Simulation summary

PBEsol gives Ga2InP3 in Imm2, #44 (-1% biaxial strain in the (001) plane) a calculated minimum direct energy gap of 1.248 eV.

rev-vdW-DF2 predicts that WMoSTe3 in Imm2 (-1% biaxial strain in the (010) plane) has a calculated minimum direct energy gap of 0.458 eV.

PBE+D3(BJ) predicts that Ga4Se3Te in P3m1, #156 (+2.4% biaxial strain in the (0001) plane) (remark: doubtful: the gap is so narrow that the bands may be crossed or inverted) has a calculated minimum direct energy gap of 0.089 eV.

r²SCAN+rVV10 predicts that HfTi2SiO8 in Pmmm has a calculated minimum direct energy gap of 1.780 eV.

Measurements on BN (hexagonal layered, P63/mmc) find a smallest direct gap of 6.36 eV (film, 300 K, photocurrent excitation spectroscopy). HSE06@PBE gives w-BN in P63mc (+1.5% biaxial strain in the (0001) plane, other dimensions held) a calculated minimum direct energy gap of 9.734 eV.

Measurements on PbI2 (P-3m1) find a band gap of 2.53 eV (low temperature, exciton energy plus binding energy, exciton spectroscopy). HSE03 gives 6H-plumbous iodide a calculated minimum direct energy gap of 2.770 eV.

In experiments on InSe (R3m), the smallest direct gap is 1.35 eV (rhombohedral). PBE+D3(BJ) gives InSe (indium(II) selenide) in R3m, #160 a calculated minimum direct energy gap of 0.321 eV.

PBEsol gives In3GaN4 in Pm (-2% biaxial strain in the (001) plane) (remark: doubtful: the gap is so narrow that the bands may be crossed or inverted) a calculated minimum direct energy gap of 0.023 eV.

PBEsol predicts that a freestanding sheet of O6Sn5Zn has a calculated minimum direct energy gap of 2.669 eV.

LDA predicts that Na2NbBiO6 in R3 has a calculated minimum direct energy gap of 1.487 eV.

Measurements on Ga0.5In0.5Sb (alloy, F-43m) find a band gap of 0.34 eV. r²SCANh predicts that GaInSb2 in P3m1, #156 has a calculated minimum direct energy gap of 0.185 eV.

HSE06 gives Al4AsP3 in P-4m2, #115 a calculated minimum direct energy gap of 2.227 eV.

HSEsol predicts that Sr2BiTaO6 in I4/m has a calculated minimum direct energy gap of 3.732 eV.

PBE predicts that a freestanding sheet of GaInSSe (+1% uniaxial strain along a shortest lattice vector) has a calculated minimum direct energy gap of 1.303 eV.

GLLB-SC predicts that Mo3Se8W in Pmm2, #25 (+0.75% biaxial strain in the (010) plane) has a calculated minimum direct energy gap of 1.585 eV.

HSE06@PBE gives B12C2Ge in Cm, #8 (+2.4% uniaxial strain along [001], other dimensions held) a calculated minimum direct energy gap of 2.994 eV.

HSE06+D3(BJ) gives 2H-CuAlO2 in P63/mmc (-3.6% biaxial strain in the (0001) plane, other dimensions held) a calculated minimum direct energy gap of 3.825 eV.

PBE0@PBE predicts that Si9Sn in Imm2, #44 (remark: doubtful: the step to a band edge, which was taken from another method's bands, may not hold here) has a calculated minimum direct energy gap of 1.477 eV.

LDA predicts that BaSnCO in P3m1 has a calculated minimum direct energy gap of 0.923 eV.

PBE+D3 gives Cs2SiF6 (cesium silicofluoride) in Fm-3m, #225 a calculated minimum direct energy gap of 7.276 eV.

When In0.5Ga0.5N (alloy, wurtzite, P63mc) is measured, the band gap is 1.75 eV (film, 295 K, optical absorption). HSE03 predicts that GaInN2 in Pna2_1, #33 has a calculated minimum direct energy gap of 1.370 eV.

r²SCAN gives C5Si4Sn in I-4m2, #119 a calculated minimum direct energy gap of 1.570 eV.

vdW-DF-cx gives S2Se2SnZr in P-3m1, #164 a calculated minimum direct energy gap of 0.790 eV.

LAK predicts that Si3Sn in R3m, #160 (on the lattice of GeSi3) has a calculated minimum direct energy gap of 1.125 eV.

r²SCAN gives Ge2HfO8Zr in I-4, #82 (+0.75% biaxial strain in the (100) plane) a calculated minimum direct energy gap of 4.819 eV.

HSE06@PBE predicts that OSZn2 in Cm, #8 has a calculated minimum direct energy gap of 2.658 eV.

As measured, Ag3PS4 (Pmn21) has a band gap of 2.43 eV (powder, diffuse reflectance). PBE0 predicts that Ag3PS4 (silver orthothiophosphate) in Pmn2_1, #31 has a calculated minimum direct energy gap of 3.009 eV.

In the lab, SnO2 (P42/mnm) shows a band gap of 3.7 eV (n-type). TASK predicts that tetragonal rutile tin(IV) oxide (+2% biaxial strain in the (001) plane) has a calculated minimum direct energy gap of 2.406 eV.

In the lab, Cs2SnCl6 (Fm-3m) shows a band gap of 3.9 eV (vacancy-ordered double perovskite). HSEsol predicts that vacancy-ordered double perovskite cesium chlorostannate has a calculated minimum direct energy gap of 3.906 eV.

GW (G0W0@PBE) predicts that O8SiTi3 in C2/m, #12 (+2% biaxial strain in the (001) plane) has a calculated minimum direct energy gap of 2.748 eV.

Measurements on unstrained SrTiO3 (cubic perovskite, Pm-3m) find a smallest direct gap of 3.75 eV (Γ-Γ). GW (G0W0@LDA) predicts that cubic strontium titanium trioxide (+2.4% uniaxial strain along [111], other dimensions held) has a calculated minimum direct energy gap of 3.688 eV.

GW (G0W0@PBE) gives rhombohedral CsGeBr3 in R3m (+1% biaxial strain in the (0001) plane) a calculated minimum direct energy gap of 2.740 eV.